Computed values

GGA-PBEsol gives Y$_{6}$CdIn$_{5}$ [#65] a formation energy per atom of -0.5 eV per atom.
r²SCAN gives Ag7Ga2 [P-3m1] an average volume per atom of 17 Å³ per atom.
OFR2 gives CsRbPdGe$_{2}$ [#187] an electron effective mass m* of 0.33 mₑ.
r²SCAN predicts that Ce$_{2}$Ir$_{3}$PdSi$_{4}$ [#115] (under 7.5 GPa) has a net magnetization of 0.1 μB per atom.
r²SCAN gives ordered In$_{0.5}$Ga$_{0.5}$BP$_{2}$ [#5] (C2 configuration) a calculated band gap E$_{g}$ of 0.5 eV.
Experiment gives Ce2PdIn8 (P4/mmm) a band gap of 0 eV (a metal, no gap). mTASK predicts that Ce$_{2}$PdIn$_{8}$ [#123] has a calculated band gap E$_{g}$ of 0.0 eV.
TASK gives CsRbAgAs [#11] (keeping the CsRbAgSb lattice) (remark: doubtful) a hole conductivity effective mass (directional harmonic mean) of 2.664 mₑ.
r²SCAN gives ScCrO$_{4}$ [#141] (spin-restricted) an average volume per atom of 12 Å³ per atom.